At the HSE06 hybrid DFT level, BiSeO [I4/mmm] (remark: doubtful) shows a reciprocal of the direction-averaged inverse hole effective mass of 0.584 m₀.
At the DFT (PBEsol) level, Au4CaSb2 (gold calcium antimonide) [No. 166] shows an E_form of -0.29 eV/atom.
At the r2SCAN meta-GGA level, Al3InSe4 [Pm-3m] (-0.8% uniaxial strain along [110]) (remark: without LO-TO splitting) shows a top zone-centre optical mode of 183 cm^-1.
According to DFT (PBEsol), PrNiC2 (praseodymium nickel carbide) [No. 38] has a calculated electronic band gap of 0.00 eV.
According to r2SCAN+rVV10, InLi2RbBr5Cl [No. 1] has a mean atomic volume of 31.0 Å³/atom.
According to r2SCAN meta-GGA, Pb4SSe2Te [No. 123] has an E_form of -0.61 eV/atom.
At the DFT (PBEsol) level, TlTaF6 [R-3m] shows an incompressibility of 17 GPa.
According to r2SCAN+SOC, the Y-Pd-Li compound YPdLi4 [No. 216] has an E_form of -0.07 eV/atom.
At the HSEsol level, RuSrTeO6 [No. 149] (-0.8% uniaxial strain parallel to [0001]) shows a calculated electronic band gap of 1.79 eV.
At the DFT (PBEsol) level, MgZn5SSe5 [Pm] shows a transverse acoustic velocity vT in polycrystalline form of 2.332 km s⁻¹ and a Debye temperature (elastic) of 275.9 K.
According to DFT (PBEsol), VLiNa2S2Se2 [No. 3] (remark: doubtful) has a reciprocal of the direction-averaged inverse hole effective mass of 3.976 m₀.
At the Stillinger-Weber (force field) level, Hg5S2Se3 [No. 44] shows an incompressibility of 58 GPa.
According to mBEEF, the Pt-Cd compound PtCd5 [No. 65] has a near-Fermi-level density of states (DOS, window half-width ≈ 0.2 eV) of 0.281 states/eV per atom.
According to r2SCAN meta-GGA, the Mo-Cr compound MoCr7 [No. 139] (under biaxial strain of +2% in the (001) plane) has a near-Fermi-level density of states (DOS, window half-width ≈ 0.2 eV) of 0.638 states/eV per atom, an E_strain of 16.45 meV/atom and a mean in-plane stress σ∥ (positive = tensile) of 10.74 GPa.
According to PET-MAD-S 1.6 (machine-learned potential), LiBeSb (lithium beryllium antimonide) [No. 216] has an E_form of -0.24 eV/atom.
At the DFT (PBEsol) level, Sc3Al2N5 [R-3m] (+1% biaxial strain in the (0001) plane) shows a calculated minimum direct band gap of 1.538 eV.
According to HSE06 hybrid DFT, CdFrI2Cl [No. 123] has a calculated electronic band gap of 1.12 eV.
According to PET-OMat-S+D3(BJ) (machine-learned potential), Zr2Hf3S6Se4 [No. 156] (at a pressure of 2 GPa) has a mean atomic volume of 21.7 Å³/atom.
According to vdW-DF2, NbVN2 (niobium vanadium nitride) [No. 174] has a mean atomic volume of 10.4 Å³/atom.
At the HSE06 hybrid DFT level, Zn5SSe3Te [Imm2] shows a calculated electronic band gap of 2.10 eV.
At the rSCAN level, the Ti-Pt-Li-In compound Ti2PtLiIn2 [No. 187] shows a mean atomic volume of 17.4 Å³/atom.
According to HSE06 hybrid DFT, the Zr-Ir-Co-Al compound ZrIrCoAl [No. 216] (under biaxial strain of +2.4% in the (001) plane) has a min. optical phonon freq. at Γ (imag. as negative) of 148.4 cm^-1.
At the r2SCAN meta-GGA level, CaAl2As2 (calcium aluminum arsenide) [No. 166] (constrained to the CaIn2As2 lattice) shows a calculated minimum direct band gap of 0.515 eV.
According to DFT (PBEsol), In3Ga2As2Bi3 [No. 160] has an incompressibility of 44 GPa.
According to LDA (VWN), the Hf-V-Au compound Hf2VAu [No. 123] (remark: doubtful: the average over energy may be far from the value at the Fermi level itself, and can even change the other way) has a near-Fermi-level density of states (DOS, window half-width ≈ 0.2 eV) of 1.111 states/eV per atom.
At the DFT (PBEsol) level, CdNaTeI [No. 160] (remark: without LO-TO splitting) shows a top zone-centre optical mode of 148 cm^-1.
At the DFT (PBEsol) level, Ba2TiTaO6 (barium titanium tantalum oxide) [No. 123] (remark: without LO-TO splitting) shows a top zone-centre optical mode of 689 cm^-1.
According to MACE-MPA-0 (machine-learned potential), Gd3GaO (gadolinium gallium oxide) [No. 221] (-1.2% uniaxial strain parallel to [001]) (remark: not the ground state) has a mean atomic volume of 21.9 Å³/atom.
According to r2SCAN meta-GGA, BeO [P42/mnm] (-1% uniaxial strain along [001]) has a mean atomic volume of 7.1 Å³/atom. In the lab, unstrained BeO (P42/mnm) shows a volume of 6.97 Å³/atom (diffraction).
According to r2SCAN meta-GGA, YMn2SnSi (yttrium manganese tin silicide) [No. 63] (remark: doubtful: the cells may be in different spin or electronic states, so their differences needn't come from the stated change) has a frequency of the highest optical mode at Γ in the computed cell of 355.6 cm^-1.
At the WC level, GaBP2 [No. 115] (-1% uniaxial strain parallel to [001]) shows an E_strain of 0.931 meV/atom and an applied uniaxial stress (σ > 0 for tension) of -1.848 GPa.
At the DFT (PBEsol) level, the Ba-Ca-La-Au compound BaCa2LaAu [No. 123] shows an incompressibility of 28 GPa.